1. monoclinic Pd₈CdTe₆ (Cm), near configuration: PBEsol density of states within about 0.4 eV of the Fermi level 0.496 states/eV per atom
2. Ca3Al3Si2NbO14 (P321), Pb substituting for Al, 1 in 6: PBEsol substitution energy 6.85 eV
3. CoSb2O3Br2, Cl substituting for O (site 2 of 2) in a sheet, 1 in 12: r²SCAN+rVV10 (remark: not the ground state; doubtful) ionization potential 3.99 eV
4. monoclinic YSbS₃ (P2₁/m), (010)-oriented surface, t_film = 12.2 Å: r2SCAN ionization potential 5.15 eV
5. monoclinic Ga₂Au₈Sc (C2/m), (001)-oriented surface, t_film = 13.0 Å: PBEsol mean distance to the nearest neighbour 2.722 Å, distance between the film's outermost nuclei 11.77 Å, shortest distance between two atoms 2.672 Å
6. orthorhombic YLaO₃ (Pnma), (001)-oriented surface, t_film = 5.8 Å: r²SCAN+D3(BJ)-ATM electron affinity 1.90 eV
7. cubic Rh₂Pu (Fd3̄m): AM05 density of states within about 0.4 eV of the Fermi level 2.217 states/eV per atom, spin polarisation near the Fermi level 75.37 %, largest spin moment on one atom 4.969 μB
8. Mg2Pb2Se3Te (P1), (010) surface, 4.2 Å film: PBEsol ionization potential 5.15 eV
9. orthorhombic Al₅Co₆Nb (Cmmm), neutral vacancy on the Co sublattice (V_Co) (next to 6 Al, 6 Co and 2 Nb), cell size N_atoms = 36: PBEsol mean outward shift of the defect site's first shell of neighbours -0.023 Å, largest shift of a host atom 0.119 Å
10. rhombohedral CoTiSi₄ (R3̄m): PBEsol volume 14.3 Å³/atom
11. MoNbS₄, Al-for-Mo substitution (Al_Mo) in a sheet, doped with 25% aluminum, biaxially strained in-plane by +4%: PBEsol height between the outermost atoms 3.064 Å, mean distance from the doped site to its 6 nearest neighbours 2.516 Å, change in area per atom 0.000 %
12. chalcopyrite CuBS₂, Ag-for-Cu substitution (Ag_Cu), sublattice concentration 1/10: r²SCAN+D3(BJ) calculated widest gap near the Fermi level 1.949 eV, calculated gap between filled and empty levels 1.949 eV [measured: CuBS2 (I-42d): optical gap 3.61 eV (at an unstated temperature, by diffuse reflectance, on a powder)]
13. Zn₂MgO₃, (101̄0)-oriented film, approximately 10 Å thick, {211} in cubic notation: PBEsol lattice constant a 3.012 Å, lattice constant b 7.343 Å, mean distance to the nearest neighbour 1.974 Å, height between the outermost atoms 9.328 Å
14. trigonal Zn₂MgSrGe₂ (P3̄m1), neutral vacancy on the Ge sublattice (V_Ge), cell size N_atoms = 24: r2SCAN density of states within about 0.4 eV of the Fermi level 0.220 states/eV per atom
15. tetragonal SnMnFe₂N (P4/mmm), Co-for-Fe substitution (Co_Fe), sublattice concentration 1/12: PBEsol (remark: doubtful) density of states within about 0.4 eV of the Fermi level 0.933 states/eV per atom, spin polarisation near the Fermi level -27.05 %, net spin moment of the cell 9.596 μB, largest spin moment on one atom 1.574 μB
16. monoclinic TiZr₂Se₃Te₃ (Cm), nanosheet, layer count 1: r²SCAN+D3(BJ)+SOC (remark: doubtful: it includes the strain energy of another functional's geometry) formation energy -1.12 eV/atom